Simulation summary

DFT (r2SCAN) run on RbLiPtF6 in P312 finished: lowest zone-center optical phonon frequency (negative if imaginary) = 62.05 cm^-1
DFT (r2SCAN) run on wurtzite magnesium telluride, (0001) biaxial strain, ε = -1.5% finished: εzz (z normal to the (0001) plane) = 1.215 %
DFT (PBEsol) run on ordered CuZn0.5Cd0.5VO4 in C2/m, No. 12, (001) biaxial strain, ε = +1.5% finished: lowest zone-center optical phonon frequency (negative if imaginary) = 42.27 cm^-1, mean electronic dielectric constant ε∞ = 6.506, long-wavelength index of refraction (isotropic average) = 2.551
hybrid DFT (HSE06) run on Ta2NbPd intermetallic in P4/mmm, No. 123 finished: formation energy from the elements = -0.15 eV/atom
DFT (PBEsol) run on CaSrNI in P-3m1, No. 164 finished: Voigt–Reuss–Hill shear modulus = 31.16 GPa, VRH-averaged elastic modulus E = 77.69 GPa, stiffness matrix element C11 = 100.1 GPa, stiffness matrix element C12 = 34.63 GPa, stiffness matrix element C13 = 24.69 GPa
PET-MAD-S 1.6 (machine-learned potential) run on ordered ZnS0.75Se0.25 in I4/mmm, No. 139 finished: formation energy from the elements = -0.66 eV/atom
SG4 run on LiRuGa2 intermetallic in Fm-3m, No. 225 finished: V/N = 13.4 Å³/atom [experimental value: volume 14.03 Å³/atom (diffraction)]
DFT (r2SCAN) run on FeSr2O2F2 in I4/mmm, No. 139, uniaxial strain ε = -2.4% along [110] (remark: without LO-TO splitting) finished: top zone-centre optical mode = 521 cm^-1
DFT (PBEsol) run on NbAg3Se2Te2 in Cmm2, No. 35 finished: V/N = 29.5 Å³/atom
PET-OMat-S+D3(BJ) (machine-learned potential) run on ZnCaAsI in R-3m, No. 166 finished: formation energy from the elements = -1.12 eV/atom
DFT (PBEsol) run on YTiGe (yttrium titanium germanide) in P4/nmm, No. 129 finished: V/N = 20.4 Å³/atom [experimental value: volume 20.85 Å³/atom (diffraction)]
DFT (r2SCAN) run on BeCdSe2 (beryllium cadmium selenide) in Pmc2_1, No. 26 finished: a-axis lattice constant = 3.898 angstrom, lattice constant b = 7.019 angstrom, cell length c = 6.549 angstrom, density ρ = 5.179 g cm⁻³, mean nearest-neighbour (NN) spacing = 2.347 angstrom
DFT (r2SCAN) run on CdY2Ag intermetallic in P4/mmm, No. 123, +2.4% biaxial (001) strain at constant perpendicular cell length (remark: without LO-TO splitting) finished: top zone-centre optical mode = 138 cm^-1
DFT (r2SCAN) run on HgPb6STe6 in R3m, No. 160 finished: hole eff. mass (directional harmonic avg.) = 0.353 m_0
DFT (r2SCAN) run on VPd intermetallic in P4/nmm, No. 129 finished: density ρ = 9.242 g cm⁻³, mean nearest-neighbour (NN) spacing = 2.568 angstrom, a-axis lattice constant = 3.054 angstrom, cell length c = 6.063 angstrom, mean distance d_avg of the 14 nearest atoms from the V site = 2.787 angstrom
rMS-RPBEl run on Nb3W5 in Im-3m finished: DOS within ~0.2 eV of EF = 0.460 states/eV per atom